{"compound": "Ti2Co3Rh3", "space_group": "R-3m, No. 166", "method": "DFT-PBEsol", "volume [Å³/atom]": 12.5}
{"compound": "Hf2ZrTiSi4", "space_group": "Pm, No. 6", "method": "DFT-r2SCAN", "volume [Å³/atom]": 16.6}
{"compound": "Al3GaBP5", "space_group": "Cm, No. 8", "system": "-2% [001] uniaxial strain", "method": "DFT-PBEsol", "volume [Å³/atom]": 18.3}
{"compound": "Ca4FeNi2C5", "space_group": "C2/m, No. 12", "system": "biaxial ε∥ = +3%, (001) plane", "method": "DFT-PBEsol", "remark": "not the ground state", "volume [Å³/atom]": 15.7}
{"compound": "AgSe2O5", "space_group": "C2/c, No. 15", "system": "biaxial ε∥ = -3%, (001) plane", "method": "r2SCAN+D3(BJ)", "volume [Å³/atom]": 14.5}
{"compound": "Sr2Mg2SiGe", "space_group": "P21/m, No. 11", "method": "DFT-r2SCAN", "volume [Å³/atom]": 26.0}
{"compound": "Sn6Ge2TeSe7", "space_group": "I4/mmm, No. 139", "method": "DFT-r2SCAN", "volume [Å³/atom]": 26.6}
{"compound": "Ca2Ir2In", "space_group": "Immm, No. 71", "method": "DFT-PBEsol", "volume [Å³/atom]": 21.5}
{"compound": "CuAl8", "space_group": "I4/mmm, No. 139", "system": "biaxial ε∥ = -1%, (001) plane", "method": "MACE-MPA-0 (machine-learned potential)", "volume [Å³/atom]": 15.7}
{"compound": "Hf2Zr2Pt3Au", "space_group": "Amm2, No. 38", "method": "DFT-PBEsol", "volume [Å³/atom]": 18.5}
{"compound": "Cu2MoSe4", "space_group": "I-42m", "method": "rev-vdW-DF2", "volume [Å³/atom]": 23.3}
{"compound": "Zn3HgCd6S2Te8", "space_group": "P1, No. 1", "method": "MACE-MPA-0 (machine-learned potential)", "volume [Å³/atom]": 32.2}
{"compound": "Al5Ga3N8", "space_group": "C222", "method": "DFT-r2SCAN", "volume [Å³/atom]": 8.7}
{"compound": "YSi2", "space_group": "P6/mmm", "system": "-1% uniaxial strain along [0001]", "method": "DFT-r2SCAN", "volume [Å³/atom]": 19.0, "experiment": "unstrained YSi2 (P6/mmm): volume = 17.71 Å³/atom (diffraction)"}
{"compound": "Mo4Se3Te5", "space_group": "Cm, No. 8", "method": "rev-vdW-DF2", "volume [Å³/atom]": 23.7}
{"compound": "C10H10AuN2Te8", "space_group": "P-1, No. 2", "method": "rVV10", "volume [Å³/atom]": 17.9}
{"compound": "MoCrIr6", "space_group": "P4/mmm", "system": "-4.5% uniaxial strain along [100]", "method": "DFT-PBEsol", "volume [Å³/atom]": 13.6}
{"compound": "Cs4MgCdSn2", "space_group": "C2/m, No. 12", "method": "DFT-r2SCAN", "volume [Å³/atom]": 47.3}
{"compound": "zirconium silicate", "space_group": "Cmmm, No. 65", "method": "WC", "volume [Å³/atom]": 10.3, "experiment": "ZrSiO4 (I41/amd): volume = 10.95 Å³/atom (diffraction)"}
{"compound": "magnesium bromide", "space_group": "I-42d, No. 122", "method": "PET-OMAD-S (machine-learned potential)", "volume [Å³/atom]": 33.7}
{"compound": "Hg2Mg3SSe4", "space_group": "R3m, No. 160", "method": "DFT-PBEsol", "volume [Å³/atom]": 26.5}
{"compound": "BaAg2SiSe2Te2", "space_group": "Fmm2, No. 42", "method": "DFT-PBEsol", "volume [Å³/atom]": 27.9}
{"compound": "MnCo2Al3", "space_group": "P4/mmm, No. 123", "method": "DFT-PBEsol", "volume [Å³/atom]": 11.6}
{"compound": "Sn4Ge5Si5", "space_group": "R3m, No. 160", "method": "DFT-PBEsol", "volume [Å³/atom]": 25.0}